Computed values

compound	space group	system	experiment	functional	remark	result
tetragonal NbZn₂Si	P4/mmm	-	-	optB88-vdW	doubtful: it includes the strain energy of another functional's geometry	formation energy from the elements -0.07 eV/atom
tetragonal Bi₂O₂Se	I4/mmm	-	-	BEEF-vdW	-	Γ-point frequency of the computational cell's topmost phonon branch 476.4 cm-1
trigonal Pb₂CdS₂Se	P-3m1	-	-	r²SCAN	-	frequency of the lowest Γ-point optical mode (negative values denote imaginary frequencies) 46.85 cm-1
hexagonal LuNiAs	P6₃/mmc	-	-	HSE06	-	atomic volume 17.2 Å3/atom
monoclinic AgIn₂Ga₃S₄Se₄	P2	-	-	BLYP	-	atomic volume 28.1 Å3/atom
monoclinic TeSe₅	C2	-	-	PBEsol	-	crystallographic density D_x 5.699 g cm⁻³; average distance from each atom to its closest neighbor 2.487 Å; unit cell dimension a 12.64 Å; unit-cell parameter b 4.068 Å; unit-cell edge length c 7.109 Å; β (conventional cell) 123.6 degrees
cubic NbCo₂Pt	Fm-3m	-	-	HSE03	doubtful: the cell is unstable against strain in DFT	polycrystalline shear modulus in the Voigt-Reuss-Hill approximation 82.46 GPa; Hill-averaged Young's modulus 218.4 GPa; single-crystal elastic constant C11 246.2 GPa; single-crystal elastic constant C12 187.3 GPa; single-crystal elastic constant C44 159.1 GPa; ν_VRH 0.324
monoclinic Ba₂SrZn₃O₆	C2	-	-	r²SCAN	-	mean separation ⟨d⟩ between strontium and its 4 closest neighbors 2.518 Å
trigonal Te	P3₁21	-	C33 71.7 GPa (single crystal), C44 31.2 GPa (trigonal, single crystal, constant electric field), Poisson's ratio 0.33 (hexagonal), longitudinal speed of sound 2610 m/s, transverse speed of sound 1.41 km/s (polycrystal, 98% dense, ultrasonic pulse-echo), Debye temperature 152 K (compiled low-temperature limit)	r²SCAN	-	single-crystal elastic constant C33 60.12 GPa; single-crystal elastic constant C44 23.82 GPa; ν_VRH 0.218; longitudinal sound velocity v_l (polycrystalline) 2.315 km s⁻¹; polycrystalline shear wave velocity 1.390 km s⁻¹; Debye temperature from elastic constants 138.3 K
tetragonal Ni₆Ga₄AlSi	I4/mmm	-	-	r²SCAN	without LO-TO splitting	ω_max(Γ) 359 cm-1
monoclinic NbV₅	C2/m	-	-	optB88-vdW	-	calculated E_g 0.00 eV
Ti4AgAl3	I4/mmm	-	-	r2SCAN-L	-	atomic volume 16.1 Å3/atom
tetragonal Ca₂SeH₂	I4/mmm	-	-	LDA	-	bulk modulus K 57 GPa
rhombohedral RuCuBi₂O₆	R3	-	-	r²SCAN	not the ground state; doubtful: this method may have relaxed the cell to another structure than the given one	polycrystalline shear modulus in the Voigt-Reuss-Hill approximation 18.73 GPa; Hill-averaged Young's modulus 52.96 GPa; single-crystal elastic constant C11 178.7 GPa; single-crystal elastic constant C12 136.9 GPa; single-crystal elastic constant C13 59.62 GPa; single-crystal elastic constant C33 113.8 GPa
GaAlNAs	R3m	-	-	PET-MAD-S 1.6 (machine-learned potential)	-	atomic volume 16.0 Å3/atom
Ca2InSn	P4/mmm	-	-	HSE12s	without LO-TO splitting	ω_max(Γ) 212 cm-1
Ge2S3	C2/m	-	-	r2SCAN+rVV10	-	atomic volume 19.2 Å3/atom
orthorhombic TiRu₂RhAl₂	Cmmm	-1.2% uniaxial strain along [010]	-	PBEsol	-	density of states N(E) averaged over approximately E_F ± 0.2 eV 0.415 states/eV per atom; strain energy 1.725 meV/atom; σ (uniaxial, tension positive) -3.398 GPa
tetragonal NaGaPbO₄	I-4	-	-	LDA	doubtful: it relaxed to a cell whose proportions differ from the given one's by over 8%	bulk modulus K 36 GPa
orthorhombic InAlBSb₃	Pmn2₁	-	-	PBEsol	-	Debye temperature from elastic constants 270.2 K
monoclinic MoNi	P2₁/m	-	-	PBEsol	-	intrinsic resistivity at 300 K 18.8 μΩ·cm
tetragonal MgZr₂Rh	P4mm	at 3 GPa	-	MS0	-	density of states N(E) averaged over approximately E_F ± 0.2 eV 0.477 states/eV per atom; mean Fermi speed 4.049 10⁵ m/s
tetragonal KBiF₄	I4₁/amd	-	-	HSE12s	-	calculated minimum vertical band gap 6.409 eV; direction-averaged hole mass m_h (harmonic mean) 2.301 m₀; polycrystalline shear modulus in the Voigt-Reuss-Hill approximation 27.13 GPa; Hill-averaged Young's modulus 71.72 GPa; single-crystal elastic constant C11 94.90 GPa; single-crystal elastic constant C12 47.75 GPa
tetragonal Ni₃Sn	I4/mmm	-	-	LDA	-	density of states N(E) averaged over approximately E_F ± 0.4 eV 0.944 states/eV per atom
orthorhombic SbAu₃	Pmmn	-	-	r2SCAN-L	doubtful: it includes the strain energy of another functional's geometry	formation energy from the elements 0.12 eV/atom
trigonal Hf₂Sn₃S₁₀	P-3m1	-	-	rVV10	-	atomic volume 23.3 Å3/atom
tetragonal Ba₃Sc₂Cu₂O₅S₂	I4/mmm	-	band gap 3.27 eV (powder, diffuse reflectance)	PBEsol	-	calculated E_g 1.61 eV
tetragonal NbV₅Ir₂	P-4m2	-	-	PBEsol	-	longitudinal sound velocity v_l (polycrystalline) 6.163 km s⁻¹; polycrystalline shear wave velocity 3.348 km s⁻¹; Debye temperature from elastic constants 463.1 K
tetragonal MgMoAu₂	P4/mmm	-	-	PBEsol	-	single-crystal elastic constant C33 193.1 GPa; single-crystal elastic constant C44 85.74 GPa; ν_VRH 0.353; longitudinal sound velocity v_l (polycrystalline) 4.087 km s⁻¹; polycrystalline shear wave velocity 1.949 km s⁻¹; Debye temperature from elastic constants 257.3 K
trigonal Ta₂Sn₂S₇Se	P3m1	-	-	rev-vdW-DF2	-	density of states N(E) averaged over approximately E_F ± 0.4 eV 0.339 states/eV per atom
hexagonal SrHgSn	P6₃mc	+2% uniaxial strain along [0001], other dimensions held	-	rev-vdW-DF2	-	density of states N(E) averaged over approximately E_F ± 0.2 eV 0.201 states/eV per atom
trigonal GaAl₅N₅P	P3m1	-	-	PBEsol	doubtful	ρ_ab (phonon-limited, 300 K) 235.5 μΩ·cm; c-axis resistivity due to electron-phonon scattering at room temperature 1627 μΩ·cm; electron-phonon coupling constant λ 1.058; electronic mean free path ℓ at room temperature 2.682 nm